Calculated properties

* wurtzite aluminium nitride: PBE (remark: the highest of several in any direction) LO(Γ) frequency 882 cm⁻¹ [expt.: zone-centre LO phonon 912 cm⁻¹ (hexagonal, single crystal, E1, infrared spectroscopy)]
* Heusler TiRu$_2$Si: optB86b-vdW length of lattice vector a 5.970 angstrom [expt.: a = 5.96 Å (L2_1, powder, XRD Rietveld refinement)]
* europium manganite in Pnma, #62: B3LYP volume 12.1 Å^3/atom [expt.: volume 11.67 Å³/atom (diffraction)]
* wurtzite-stannite CdCu$_2$SiS$_4$, geometry optimized with r2SCAN: LC-ωPBE theoretical minimum direct energy gap 7.26 eV [expt.: band gap 2.45 eV (orthorhombic)]
* GaTiCo$_2$ in Fm$\bar{3}$m, #225: rev-vdW-DF2 Co spin moment 0.59 μB
* K2SO4 in Pnma: PBE0 elastic stiffness coefficient c$_{33}$ 49.0 GPa, elastic stiffness coefficient c$_{44}$ 7.8 GPa, elastic stiffness coefficient c$_{66}$ 17.6 GPa
* spinel cadmium dichromium tetraoxide in Fd$\bar{3}$m, #227: RPBE (remark: the highest polar mode's) long-wavelength transverse optical (TO) phonon frequency 539 cm⁻¹
* La4Ni3O10 in Cmce: rVV10 Ni spin moment 0.72 μB
* Li$_2$SO$_4$·H$_2$O in P2$_1$, #4: r2SCANh formation energy from the elements -1.76 eV/atom [expt.: formation enthalpy -1736 kJ/mol for Li2H2SO5, or -1.799 eV/atom (298.15 K, National Bureau of Standards evaluation of thermochemical measurements)]
* Ga$_4$Mn in Im$\bar{3}$m, #229: BEEF-vdW (remark: in its own antiferromagnetic order) net spin moment 0.00 Bohr magnetons per atom
* rock-salt strontium monoselenide: r2SCAN+rVV10 orientation-averaged shear modulus G 30.9 GPa, isotropic Young's modulus 76.0 GPa, effective isotropic Poisson ratio 0.229, elastic stiffness coefficient c$_{11}$ 111 GPa, elastic stiffness coefficient c$_{12}$ 14.8 GPa, elastic stiffness coefficient c$_{13}$ 14.8 GPa
* hexagonal YMO in P6$_3$cm, #185: revPBE+D3 formation energy from the elements -2.65 eV/atom
* C16 NiZr$_2$: vdW-DF2 Ni spin moment 0.00 μB
* N$_6$H$_{24}$Sb$_4$S$_3$O$_{12}$F$_{12}$ in P3, #143: revPBE+D3 (remark: of the electrons alone, at long wavelengths) index of refraction 1.61, double refraction 0.0186
* iridium(IV) selenide in Pnma, #62: AM05 length of lattice vector a 20.912 angstrom, unit cell dimension b 3.757 angstrom, c 5.926 angstrom [expt.: a = 20.94, b = 3.74, c = 5.93 Å (diffraction, on the paper's own axes)]
* InHg$_7$S$_6$Cl$_5$ in P$\bar{1}$, #2: BEEF-vdW length of lattice vector a 7.758 angstrom, unit cell dimension b 11.109 angstrom, c 14.351 angstrom, unit cell angle ∠(b, c) 110.56 °, ∠(a, c) 107.15 °, lattice angle γ 91.22 °
* BiPdEr in F$\bar{4}$3m, #216: rVV10 elastic stiffness coefficient c$_{33}$ 121 GPa, elastic stiffness coefficient c$_{44}$ 36.6 GPa, elastic stiffness coefficient c$_{66}$ 36.6 GPa
* 6H-ZnBa$_3$Sb$_2$O$_9$: PBEsol electronic contribution to the dielectric constant 4.43
* barium manganese arsenide in I4/mmm, #139, geometry optimized with r2SCAN: G0W0 from r2SCAN with spin-orbit coupling theoretical band gap 0.64 eV [expt.: band gap 0.86 eV (single crystal, infrared transmission)]
* B2 rhodium aluminide: vdW-DF-cx length of lattice vector a 2.979 angstrom [expt.: a = 2.98 Å (CsCl type)]
* honeycomb lithium iridate: vdW-DF-cx (remark: the same as without the splitting, since it is a metal in vdW-DF-cx) NAC-corrected ω$_{max}$ at Γ 599 cm⁻¹
* InNaTe$_2$ in I4/mcm, #140: optB88-vdW formation energy from the elements -0.60 eV/atom
* CsCl-type thallous bromide in Pm$\bar{3}$m, #221: r2SCAN0 elastic stiffness coefficient c$_{33}$ 42.3 GPa, elastic stiffness coefficient c$_{44}$ 8.5 GPa, elastic stiffness coefficient c$_{66}$ 8.5 GPa [expt.: C44 7.54 GPa (cubic, single crystal, 298 K)]
* AlTa$_4$C$_3$ MAX phase: r2SCAN0 K$_0$ 268 GPa [expt.: bulk modulus 261 GPa (high-pressure X-ray diffraction)]